DFT results

Task: estimate the r²SCAN result for YMnAl3 [Pnma, no. 62].
Answer: heat of formation -0.36 eV atom⁻¹

Task: estimate the r²SCAN+rVV10 result for Rb4BeSb2 [R-3m, no. 166].
Answer: heat of formation -0.47 eV atom⁻¹

Q: What does r²SCAN give for Ti4PtN2 [Cmcm, no. 63]?
A: The heat of formation is -1.48 eV atom⁻¹.

Q: What does r²SCAN give for Ba2AlGe3 [Pmm2, no. 25]?
A: The heat of formation is -0.55 eV atom⁻¹.

Task: estimate the r²SCAN result for zirconium trialuminide [Pmmn, no. 59].
Answer: heat of formation -0.48 eV atom⁻¹
In the lab, ZrAl3 (D023 tetragonal (tI16), I4/mmm) shows a formation enthalpy of -0.5348 eV/atom (298 K, solution calorimetry in liquid Al).

Q: What does r²SCAN give for Mg2Rh2P [P4/mbm, no. 127]?
A: The heat of formation is -0.67 eV atom⁻¹.

Q: What does r²SCAN give for V7Ga3 [C2/m, no. 12]?
A: The heat of formation is -0.26 eV atom⁻¹.

Task: estimate the r²SCAN result for TmCrB4 [Pbam, no. 55].
Answer: heat of formation -0.75 eV atom⁻¹

Q: What does r²SCAN give for YPdGe [Imm2, no. 44]?
A: The heat of formation is -1.05 eV atom⁻¹.

Task: estimate the r²SCAN result for Ba3Tm2O5F2 [I4/mmm, no. 139].
Answer: heat of formation -3.66 eV atom⁻¹

Task: estimate the r²SCAN result for RuRh2Pt3 [P21/m, no. 11].
Answer: heat of formation -0.01 eV atom⁻¹

Task: estimate the r²SCAN result for CaLa2Rh2 [P4/mbm, no. 127].
Answer: heat of formation -0.58 eV atom⁻¹

Q: What does r²SCAN give for Ag7Zn4Al [C2/m, no. 12]?
A: The heat of formation is -0.03 eV atom⁻¹.

Task: estimate the r²SCAN result for ScZrAu2Zn2 [P-3m1].
Answer: heat of formation -0.59 eV atom⁻¹

Task: estimate the r²SCAN result for Ti4Fe3Co [Pmmm, no. 47].
Answer: heat of formation -0.27 eV atom⁻¹

Task: estimate the r²SCAN result for SnGeSi2 [I-42d, no. 122].
Answer: heat of formation 0.10 eV atom⁻¹